Simulation summary

Task: estimate the MACE-MPA-0 (machine-learned potential) result for Ga5AlN6 [R3] (+0.8% uniaxial strain along [0001]).
Answer: volume 12 Å³/atom

Task: estimate the PET-MAD-S 1.6 (machine-learned potential) result for ordered PbGeSeTe₀.₅S₀.₅ [P4/mmm, #123].
Answer: volume 27 Å³/atom

Q: What does PBEsol give for Ti₃GeO₈ [Cm, #8] (biaxially strained by -1.5% in the (100) plane)?
A: The lattice constant a is 10.51 Å, the lattice constant b is 3.688 Å, the lattice constant c is 7.357 Å, the density is 4.287 g/cm³, the mean distance to the nearest neighbour is 1.892 Å and the shortest distance from Ti to its first shell of neighbours is 1.893 Å.

Q: What does PBE give for ordered Sn₀.₅Si₁.₅GeC [Cm, #8] (biaxially strained by -1% in the (010) plane)?
A: The computed band gap is 0.0 eV.

Task: estimate the PBEsol result for Cd₃SSeTe [P3m1, #156] (biaxially strained by -2% in the (112̄0) plane).
Answer: energy relative to the unstrained cell 5.648 meV/atom and mean in-plane stress, positive in tension -1.468 GPa

Q: What does AM05 give for ZrSF₂ [P4/mmm, #123]?
A: The shear modulus (Hill average) is 40.06 GPa, the Young's modulus (Hill average) is 104.4 GPa, the elastic constant C11 is 216.1 GPa, the elastic constant C12 is 8.53 GPa and the elastic constant C13 is 12.15 GPa.

Task: estimate the PBEsol result for Nb3Au [Pm-3n] (+1.5% uniaxial strain along [110]).
Answer: density 11.39 g/cm³, mean distance to the nearest neighbour 2.662 Å, shortest distance from Nb to its first shell of neighbours 2.581 Å, longest distance from Nb to its first shell of neighbours 3.213 Å and mean transverse strain -0.551 %

Q: What does LDA give for Fe₂CO [R3̄m, #166] (spins antiparallel between neighbouring (112̄0) planes)?
A: The volume is 8 Å³/atom.

Task: estimate the PBE0+D3(BJ)-ATM result for NbInBa₂O₆ [P4/mmm, #123].
Answer: computed band gap 2.0 eV

Task: estimate the PBEsol result for SnGeSb₂Te₅ [Cm, #8] (+2% equibiaxial strain in (010), other strain components zero).
Answer: mean in-plane stress, positive in tension 1.432 GPa

Q: What does SevenNet-0 (machine-learned potential) give for WMoIrCu [Pmm2]?
A: The formation energy is -0.1 eV/atom.

Q: What does WC give for LiBaTiH6 [F-43m]?
A: The density of states within about 0.2 eV of the Fermi level is 0.691 states/eV per atom, the spin polarisation near the Fermi level is 100 % and the largest spin moment on one atom is 0.546 μB.

Task: estimate the PBE+D3 result for Sn₃Si₂GeS₁₂ [P1, #1].
Answer: computed band gap 1.6 eV

Task: estimate the PBE result for AlBNP [P3m1, #156] (biaxially strained by +2% in the (0001) plane).
Answer: lowest optical phonon at the zone centre (negative if imaginary) 181.0 cm⁻¹

When TaY3O7 (C2221) at ambient pressure is measured, the volume is 13.17 Å³/atom (diffraction).
Q: What does PBEsol give for TaY₃O₇ [Cmcm, #63] (at p = 16 GPa)?
A: The volume is 12 Å³/atom.

Task: estimate the EAM (force field) result for PtCo₂Fe [P6̄m2, #187].
Answer: volume 12 Å³/atom

Task: estimate the PET-OMat-S+D3(BJ) (machine-learned potential) result for ordered W₀.₅Mo₀.₅Se₁.₅Te₀.₅ [P3m1, #156] (uniaxial strain ∥ [11̄00]: -0.75%).
Answer: lowest optical phonon at the zone centre (negative if imaginary) 24.01 cm⁻¹

Q: What does LAK give for ordered W₀.₈Mo₀.₂N [P6̄m2, #187] (biaxially strained by -2% in the (0001) plane)?
A: The volume is 10 Å³/atom.

Task: estimate the GFN1-xTB (tight binding) result for W₃TaS₄Se₄ [P3m1, #156].
Answer: density of states within about 0.4 eV of the Fermi level 0.269 states/eV per atom

Q: What does optB88-vdW give for GaNaTe₂ [R3m, #160]?
A: The volume is 33 Å³/atom.

Q: What does PBE+D3(BJ) give for VCrS₄ [P6̄m2, #187] (sheared by +6.75% between the [112̄0] and [0001] axes)?
A: The net magnetic moment is 0.1 μB/atom.

Task: estimate the LDA result for NbSnTe₄ [P6̄m2, #187] (at p = 4 GPa).
Answer: density of states within about 0.2 eV of the Fermi level 0.885 states/eV per atom

In experiments on unstrained InCuO2 (R-3m), the volume is 13.60 Å³/atom (diffraction).
Task: estimate the PET-OMAD-S (machine-learned potential) result for delafossite InCuO₂ [R3̄m, #166] (biaxially strained by +0.75% in the (112̄0) plane).
Answer: volume 14 Å³/atom

Task: estimate the HSE06 result for a sheet of HfSSe (uniaxial Δa/a0 = +1.6%, with a the shortest lattice vector).
Answer: computed band gap 1.5 eV

Q: What does PBE give for AlPO4 [P63mc] (+2.4% biaxial strain in the (0001) plane, other dimensions held)?
A: The mean in-plane stress, positive in tension is 6.125 GPa.

Q: What does r2SCAN+rVV10 give for TaLu₂Mg [Fm3̄m, #225]?
A: The density of states within about 0.2 eV of the Fermi level is 2.260 states/eV per atom and the mean Fermi velocity is 1.854 10⁵ m/s.

Task: estimate the PBE+D3(BJ) result for CdI2-type PtSe₂.
Answer: formation energy -0.4 eV/atom

Task: estimate the MACE-MPA-0 (machine-learned potential) result for FeMn₃P₄ [Pm, #6] (biaxially strained by -0.75% in the (010) plane).
Answer: volume 11 Å³/atom

Measurements on CdTiO3 (Pm-3m) find a volume of 10.55 Å³/atom (diffraction).
Task: estimate the r²SCAN result for cubic perovskite CdTiO3 [Pm-3m].
Answer: volume 11 Å³/atom

As measured, Mg3P2 (Ia-3) has a formation enthalpy of -464.6 kJ/mol (298 K, relative to white phosphorus).
Q: What does vdW-DF-C09 give for Mg3P2 [P-3m1]?
A: The formation energy is -0.7 eV/atom.

Task: estimate the PW91 result for ordered In₄Ge₀.₅Si₀.₅O₈ [P1̄, #2] (at p = 4 GPa).
Answer: computed smallest direct gap 1.300 eV

Q: What does LDA give for CuAl [P6̄m2, #187] (biaxially strained by +0.8% in the (0001) plane) (remark: without LO-TO splitting)?
A: The highest zone-center phonon frequency is 320 cm-1.